Simulation summary

formula; space group; system; functional; remark; result; observed
trigonal BAl5N5P; P3m1, #156; +1.6% uniaxial strain along [0001]; rVV10; -; calculated band gap Eg 1.50 eV; -
tetragonal MgSnO2; P4mm, #99; -; rev-vdW-DF2; -; "unit-cell parameter a 3.890 angstrom; unit-cell edge length c 12.55 angstrom; density 4.592 g cm⁻³; mean nearest-neighbor separation 2.063 angstrom"; -
rhombohedral LiBiO3; R-3c, #167; at 7.5 GPa; PBEsol; -; atomic volume 11.3 Å³ per atom; -
monoclinic ordered W0.5Mo0.5S2; Pm, #6; +1.5% biaxial strain in the (001) plane; r2SCAN; -; mh* (harmonic average over directions) 0.583 m0; -
InScAl2O6; P21/c; -; PBE0+D3(BJ); -; calculated band gap Eg 4.99 eV; -
monoclinic FePt3B4; Pm, #6; -; PBEsol; -; atomic volume 9.9 Å³ per atom; -
rhombohedral NiMn2SnO6; R3, #146; +3% biaxial strain in the (0001) plane; WC; doubtful: the gap is so narrow that the bands may be crossed or inverted; calculated band gap Eg 0.06 eV; -
Si5GeN8; Cc; +2.25% shear strain between [001] and [010]; AM05; -; electron band mass 0.53 m0; -
trigonal Si3Ge2Sn; P3m1, #156; -2.4% biaxial strain in the (10-10) plane; PBEsol; -; "density of electronic states g(E) within roughly 0.2 eV on either side of the Fermi level 0.111 states/eV per atom; strain energy per atom 12.41 meV atom⁻¹; direction-averaged in-plane stress σip (positive for tension) -3.658 GPa"; -
Sn2TiS3Se3; -; two-dimensional structure; PBE; -; "mean nearest-neighbor separation 2.544 angstrom; vertical height h between the lowest and highest atoms 2.972 angstrom; unit-cell parameter a 6.454 angstrom; average Sn-site bond length (6 nearest neighbors) 2.665 angstrom"; -
monoclinic CuAl3; C2/m, #12; -; RPBE; -; lowest zone-centre optic mode frequency (negative when imaginary) 118.5 cm⁻¹; -
trigonal ordered Mg0.25Zn0.75O; P3m1, #156; -; r2SCAN; -; "isotropic shear modulus μ (Hill approximation) 44.19 GPa; Young's modulus (Voigt–Reuss–Hill average) 120.2 GPa; C11 209.1 GPa; C12 122.2 GPa; C13 106.5 GPa"; -
cubic Y2O3; -; -3% biaxial strain in the (001) plane; PBEsol; -; "density 5.280 g cm⁻³; mean nearest-neighbor separation 2.213 angstrom; shortest bond length from Y to its first coordination sphere 2.204 angstrom; d_max from Y to its first coordination shell 2.315 angstrom; (001) out-of-plane strain 2.998 %"; unstrained Y2O3 (cubic, Ia-3): density = 5.033 g/cm³
rhombohedral Co2OS; R3m, #160; -; PBE; -; "density of electronic states g(E) within roughly 0.2 eV on either side of the Fermi level 1.832 states/eV per atom; Fermi velocity averaged over the Fermi surface 1.003 10⁵ m/s; highest spin magnetic moment among all atomic sites 1.947 μB"; -
tetragonal Fe2Ni3Zn; P4/mmm, #123; -; LDA; -; magnetization M 0.00 Bohr magnetons per atom; -
hexagonal GaAs; P63mc, #186; on the lattice of GaP; PBE; -; lowest zone-centre optic mode frequency (negative when imaginary) 45.89 cm⁻¹; -
tetragonal CuBr2; P4/mmm, #123; -; r2SCAN+D4; doubtful: it includes the strain energy of another functional's geometry; ΔHf -0.29 eV/atom; CuBr2 (C2/m): formation enthalpy = -33.8 kcal/mol (298 K)
trigonal Te; P3121; -1.6% biaxial strain in the (0001) plane; PET-OMat-S+D3(BJ) (machine-learned potential); -; lowest zone-centre optic mode frequency (negative when imaginary) 78.54 cm⁻¹; -
cubic Co3S4; Fd-3m, #227; -2% biaxial strain in the (001) plane; PBEsol; -; atomic volume 13.6 Å³ per atom; unstrained Co3S4 (Fd-3m): volume = 14.91 Å³/atom (diffraction)
Au2CoAl; P3m1; at 2.5 GPa; LDA; -; magnetization M 0.21 Bohr magnetons per atom; -
orthorhombic ordered Sn0.75Si0.25O2; Cmmm, #65; -; GLLB-SC; -; electron band mass 0.27 m0; -
FePdNiPt; P4/mmm; -; WC; -; magnetization M 1.12 Bohr magnetons per atom; -
rhombohedral ordered Sn0.2Ge0.4Si0.4; R3m, #160; -2.4% biaxial strain in the (0001) plane; PET-OMAD-S (machine-learned potential); -; atomic volume 22.9 Å³ per atom; -
rhombohedral ordered PTe0.5Se0.5; R-3m, #166; -; SevenNet-0 (machine-learned potential); -; atomic volume 21.4 Å³ per atom; -
orthorhombic AgInSnO4; Pmc21, #26; -; PBEsol; -; atomic volume 13.0 Å³ per atom; -
hexagonal K2NCl; P-6m2, #187; -; PBE; doubtful; atomic volume 30.2 Å³ per atom; -
rhombohedral ordered CdIn1.5Al0.5O4; R-3m, #166; -; PW91; -; calculated band gap Eg 1.25 eV; -
cubic Hg2Bi; Fd-3m, #227; -; TPSS; doubtful: it includes the strain energy of another functional's geometry; ΔHf 0.14 eV/atom; -
trigonal ordered In0.75Ga0.25Te0.5Se0.5; P3m1, #156; +1% biaxial strain in the (0001) plane; PBE+D3(BJ); -; (0001) out-of-plane strain -0.905 %; -
orthorhombic K2CaFeF7; Imma, #74; -; r2SCAN; -; magnetization M 0.46 Bohr magnetons per atom; -
monoclinic NaCu7O4; C2/m, #12; -; MACE-MPA-0 (machine-learned potential); without LO-TO splitting; highest optical phonon frequency at Γ 647 cm⁻¹; -
monoclinic Zr4Cr3N7; C2/m, #12; -1% uniaxial strain along [100]; PBEsol; -; atomic volume 10.5 Å³ per atom; -